An ultrathin sheet of ClNZn$_{2}$ (R3m) (3-layer-thick film) was studied in PET-OMAD-S+D3(BJ) (machine-learned potential), where its cleavage energy E$_{cl}$ equals 0.50 J m⁻². Within MACE-MPA-0 (machine-learned potential), neutral magnesium on the zinc site (MgZn) in MgO$_{3}$Zn$_{2}$ (I-4m2) ((001) biaxial strain ε = -2.4%, 30-atom cell, relative to the pure elements) is found to have a ΔE$_{f}$ of -2.41 eV. Within DFT-PBE, a vanadium atom occupying a titanium lattice site in B27 SiTi (25% V-doped) is found to have a density of states N(E) averaged over approximately E$_{F}$ ± 0.4 eV of 0.534 states/eV per atom. Within DFT-PBEsol, a zirconium atom occupying a hafnium lattice site (ZrHf) in ordered Hf$_{0.5}$Ti$_{0.5}$O$_{2}$ (P-42$_{1}$m) (1 out of 4) is found to have an a of 4.708 angstrom, a cell length c of 6.161 angstrom, a mean distance between the dopant and its 6 nearest neighbours of 2.083 angstrom and a change in cell volume per atom of 0.403 %. The (110) surface plane of TaTe$_{4}$ (P4/mcc) (18.4-Å-thick slab) was studied in DFT (LDA), where its work function equals 4.18 eV. Within DFT-PBEsol, ordered PbTe$_{0.5}$S$_{0.5}$ (C2/m) is found to have an atomic volume of 29.3 Å3/atom. Within DFT-PBE, LaNaO$_{6}$TiZr (P2/m) is found to have an incompressibility of 156 GPa. Within DFT-PBE, the (001) surface plane of rock-salt MgS (5.2-Å-thick slab) is found to have a computed electronic band gap of 3.33 eV. Within DFT-PBEsol, a silicon atom occupying a carbon lattice site (SiC) (next to 6 W) in C$_{2}$N$_{2}$TiW$_{3}$ (P3m1) (1 out of 8) is found to have a density of states N(E) averaged over approximately E$_{F}$ ± 0.4 eV of 0.347 states/eV per atom. The (001) surface plane of C54 Ge$_{2}$Ti (Fddd) (13.2-Å-thick slab) was studied in DFT-r2SCAN, where its density of states N(E) averaged over approximately E$_{F}$ ± 0.2 eV equals 0.654 states/eV per atom. ordered Ba$_{0.75}$Ca$_{0.25}$FCl (I4mm) was studied in DFT-r2SCAN, where its a equals 6.089 angstrom and its cell length c equals 14.35 angstrom. In the lab, AsTeTi (Immm) shows a = 3.573, b = 5.249, c = 12.794 Å (153 K, diffraction, on the paper's own axes). Within DFT-PBEsol, AsTeTi (Immm) is found to have an a of 3.538 angstrom, a cell length b of 5.227 angstrom, a cell length c of 12.69 angstrom, a ρ of 7.089 g cm⁻³, a ⟨d$_{NN}$⟩ of 2.688 angstrom and a shortest interatomic distance of 2.573 angstrom. Within DFT-PBEsol, the (010) surface of CoPtSi2 (Pmc21) (11.8 Å film) is found to have a ⟨d$_{NN}$⟩ of 2.286 angstrom, a distance between the top and bottom atomic planes of the slab of 10.54 angstrom and a shortest interatomic distance of 2.255 angstrom. Within optB88-vdW, ordered Mg$_{0.75}$Zn$_{0.25}$Se (Pm-3m) (remark: doubtful) is found to have a density of states N(E) averaged over approximately E$_{F}$ ± 0.4 eV of 0.067 states/eV per atom. AuCuSb$_{2}$ (P-3m1) was studied in DFT-PBEsol, where its formation enthalpy equals -0.04 eV atom⁻¹. Within DFT-PBE, AlCHfNb (P-3m1) is found to have a density of states N(E) averaged over approximately E$_{F}$ ± 0.4 eV of 0.347 states/eV per atom.